DFT results

Experiment gives CoS2 (Pa-3) an ordered moment of 0.882 μB (pyrite type, single crystal, for Co, 20 K, unpolarised neutron diffraction). HSE06 predicts that cattierite (cobalt disulfide) has a largest local spin magnetic moment μ$_{spin}$ of 1.121 μ_B.

PBE gives strontium calcium ruthenium oxide (SrCaRu$_2$O$_6$) [Amm2] a D(E) averaged from about 0.2 eV below to about 0.2 eV above E$_F$ of 0.707 states/eV per atom.

As measured, GeSe2 (amorphous) has a shear modulus of 10 GPa and a Young's modulus of 27.5 GPa. PBE gives GeSe$_2$ (germanium diselenide) [I-42d] a polycrystalline shear modulus in the Voigt-Reuss-Hill approximation of 10.34 GPa, a Young's modulus (Voigt–Reuss–Hill average) of 25.23 GPa, an elastic stiffness c11 of 28.46 GPa, an elastic stiffness c12 of -0.55 GPa and an elastic stiffness c13 of 14.78 GPa.

In the lab, unstrained SiO2 (P3121) shows a volume of 12.58 Å³/atom (diffraction). rigid-ion Morse (force field) gives alpha-quartz silica (+3% axial strain in the [1-100] direction) an atomic volume of 12.9 Å³/atom.

LDA gives platinum nickel silicide (PtNiSi$_2$) [Pmn2$_1$] a D(E) averaged from about 0.2 eV below to about 0.2 eV above E$_F$ of 0.266 states/eV per atom.

r2SCAN predicts that Al$_2$NP [R3m] (+2% equibiaxial strain in (11-20), other strain components zero) has a calculated E$_{gap}$ of 0.00 eV.

WC predicts that Li2InSi [P63/mmc] (at 2 GPa) has a calculated E$_{gap}$ of 0.00 eV.

PBE gives Mn$_2$Co$_4$SiSb [R-3m] a D(E) averaged from about 0.2 eV below to about 0.2 eV above E$_F$ of 0.499 states/eV per atom, a DOS spin polarization near E$_F$ of -3.55 % and a largest local spin magnetic moment μ$_{spin}$ of 3.042 μ_B.

When Sb (R-3m) is measured, the volume is 30.21 Å³/atom (299 K, diffraction). PBEsol gives Sb (antimony) [P4/mmm] an atomic volume of 28.7 Å³/atom.

PBEsol predicts that Fe2ZnHgSb4 [P-3m1] has a D(E) averaged from about 0.4 eV below to about 0.4 eV above E$_F$ of 0.797 states/eV per atom, a DOS spin polarization near E$_F$ of -47.60 % and a largest local spin magnetic moment μ$_{spin}$ of 1.277 μ_B.

PBEsol gives hafnium titanium vanadium oxide (HfTiV$_2$O$_8$) [P2] (under 1.5 GPa pressure) a D(E) averaged from about 0.4 eV below to about 0.4 eV above E$_F$ of 0.384 states/eV per atom, a DOS spin polarization near E$_F$ of 93.22 % and a largest local spin magnetic moment μ$_{spin}$ of 1.043 μ_B.

PET-MAD-S 1.6 (machine-learned potential) gives B2NP [R3m] (-1% biaxial strain in the (0001) plane) a strain energy of 2.748 meV atom⁻¹ and an average in-plane stress (tensile positive) of -5.049 GPa.

LDA gives BeBi$_3$PS$_4$ [P-43m] a harmonic mean of the directional hole effective masses of 0.147 m₀.

PBEsol predicts that Sc$_2$CO [R-3m] (+1.6% equibiaxial strain in (0001), other strain components zero) has a D(E) averaged from about 0.2 eV below to about 0.2 eV above E$_F$ of 0.077 states/eV per atom, a strain energy of 7.554 meV atom⁻¹ and an average in-plane stress (tensile positive) of 6.602 GPa.

rev-vdW-DF2 gives titanium tungsten carbide (TiWC$_2$) [R-3m] a D(E) averaged from about 0.2 eV below to about 0.2 eV above E$_F$ of 0.353 states/eV per atom.

In the lab, unstrained Pt2Si (I4/mmm) shows a volume of 15.49 Å³/atom (diffraction). PBE gives beta-diplatinum silicide (+3.6% axial strain in the [0001] direction) an atomic volume of 15.0 Å³/atom.

PBEsol gives manganese ruthenium indium carbide (Mn$_3$Ru$_3$In$_2$C$_2$) [P4mm] ([001]–[110] shear strain: +3.6%) a net magnetization of 0.70 μB per atom.

PBEsol predicts that Hf$_5$CN$_4$ [C2/m] has a D(E) averaged from about 0.2 eV below to about 0.2 eV above E$_F$ of 0.280 states/eV per atom.

Measurements on ZnS (sphalerite, F-43m) find a formation enthalpy of -1.051 eV/atom (298 K). r2SCAN predicts that wurtzite zinc sulfide (hexagonal wurtzite as starting point) (remark: doubtful: it includes the strain energy of another functional's geometry) has a formation energy of -0.98 eV per atom.

In the lab, LiNbO3 (R3c) shows a volume of 10.62 Å³/atom (293 K, diffraction). PBEsol gives ferroelectric lithium niobate [R3c] an atomic volume of 10.5 Å³/atom.

PBE predicts that CaMg2Sb2 [P-3m1] (+2.4% uniaxial strain along [1-100], other dimensions held) has a calculated direct band gap of 1.202 eV.

PBEsol gives indium gallium aluminum phosphide (InGa$_2$AlP$_4$) [Cm] an atomic volume of 21.4 Å³/atom.

PBE gives ordered PbTe$_{0.5}$S$_{0.5}$ [P4/mmm] a softest optical mode frequency at q = 0 (negative if unstable) of -85.86 1/cm.

PBEsol gives W$_2$Mo intermetallic [Fmmm] a D(E) averaged from about 0.2 eV below to about 0.2 eV above E$_F$ of 0.522 states/eV per atom.